DFT results

[HSE06 hybrid DFT] WBO3 (R-3c): computed minimum direct band gap = 2.77 eV, computed energy gap including spin-orbit interaction = 2.45 eV, crystal density = 8.05 g/cm3, formation energy with respect to competing phases = 294 meV/atom
[HSE06 hybrid DFT] LiGe2SbTe4 (R3m): computed minimum direct band gap = 1.09 eV
[r2SCAN0] MgPa2O6 (C2/c): computed minimum direct band gap = 5.98 eV, crystal density = 8.74 g/cm3, formation energy with respect to competing phases = -20 meV/atom
[HSE06 hybrid DFT] Y2VO5 (Pnma): computed minimum direct band gap = 3.40 eV, computed energy gap including spin-orbit interaction = 3.36 eV
[r2SCAN+U] nickel niobate (P21/c): computed minimum direct band gap = 3.19 eV, computed energy gap including spin-orbit interaction = 3.09 eV; vs measured: NiNb2O6 (columbite-type orthorhombic, Pbcn): band gap = 2.2 eV
[HSE06 hybrid DFT] digallium pentatelluride (C2/m): computed minimum direct band gap = 1.22 eV; vs measured: Ga2Te5 (I4/m): smallest direct gap = 1.36 eV (film, optical absorption corrected for scattering)
[HSE06 hybrid DFT] LiTaIrGa (F-43m): computed minimum direct band gap = 2.10 eV, computed energy gap including spin-orbit interaction = 1.39 eV
[HSE06 hybrid DFT] TiTaRu4GaGe (P4/mmm): computed minimum direct band gap = 0.51 eV, crystal density = 11.48 g/cm3, formation energy with respect to competing phases = 14 meV/atom
[HSE06+D3] MnHfSi2Se6 (R3): computed minimum direct band gap = 1.86 eV, crystal density = 5.58 g/cm3, formation energy with respect to competing phases = 21 meV/atom
[r2SCAN+U] AgNiVO4 (Pnma): computed minimum direct band gap = 2.44 eV, computed energy gap including spin-orbit interaction = 2.30 eV
[HSE06 hybrid DFT] YAP (yttrium orthoaluminate): computed minimum direct band gap = 7.36 eV
[HSE06 hybrid DFT] Sc2O2Te (P-3m1): computed minimum direct band gap = 1.12 eV
[HSE06 hybrid DFT] patronite vanadium tetrasulfide: computed minimum direct band gap = 2.75 eV; vs measured: band gap = 1.0 eV (approximate)
[HSE06 hybrid DFT] Mn3GeO8 (Cmmm): computed minimum direct band gap = 2.08 eV, computed energy gap including spin-orbit interaction = 2.08 eV, crystal density = 5.53 g/cm3, formation energy with respect to competing phases = 4 meV/atom
[HSE06 hybrid DFT] Y2AlTe2Cl5 (C2/m): computed minimum direct band gap = 3.18 eV
[r2SCAN meta-GGA] BeCo2O4 (P63mc): computed minimum direct band gap = 1.62 eV
[HSE06 hybrid DFT] WSeS (P-6m2): computed minimum direct band gap = 1.27 eV; vs measured: WSeS (alloy, P63/mmc): optical gap = 1.77 eV (1 layer, micro-photoluminescence peak)
[HSE06 hybrid DFT] Li2BaSiSe4 (I-42m): computed minimum direct band gap = 2.81 eV; vs measured: band gap = 2.47 eV (tetragonal)
[HSE06 hybrid DFT] BeAlF5 (C2/c): computed minimum direct band gap = 10.72 eV
[HSE06 hybrid DFT] RuOs2GaAlSi3 (P-1): computed minimum direct band gap = 0.85 eV
[HSE06 hybrid DFT] beryllium silicon nitride (Pmc21): computed minimum direct band gap = 7.02 eV, crystal density = 3.28 g/cm3, formation energy with respect to competing phases = -137 meV/atom; vs measured: BeSiN2 (wurtzite, P63mc): density = 3.24 g/cm³ (X-ray density)
[HSEsol] Se3S (P3121): computed minimum direct band gap = 2.41 eV, crystal density = 4.19 g/cm3, formation energy with respect to competing phases = 29 meV/atom
[HSE06 hybrid DFT] K3LiCuSiAs3 (P-6): computed minimum direct band gap = 0.71 eV, computed energy gap including spin-orbit interaction = 0.64 eV
[HSE06 hybrid DFT] VWO4 (C2/m): computed minimum direct band gap = 1.23 eV